First-principles data

Bi2Se2Te [R3m], +3% biaxial strain in the (0001) plane / GW (G₀W₀@PBE) / calculated direct band gap 0.421 eV; vs experiment: unstrained Bi2Se2Te (alloy, R-3m): band gap 0.25 eV (ARPES at 10-80 K)
VHg [P2_1/m] / MACE-MPA-0 (machine-learned potential) (remark: without LO-TO splitting) / highest optical phonon frequency at Γ 206 cm-1
NaRhBr6 [R-3] / mBEEF (remark: doubtful: the cells may be in different spin or electronic states, so their differences needn't come from the stated change) / density of states within about 0.2 eV of the Fermi energy 0.944 states/eV per atom
Ba2ScTaO6 [P4/mmm] / DFT (LDA) / V/N 13.5 A^3/atom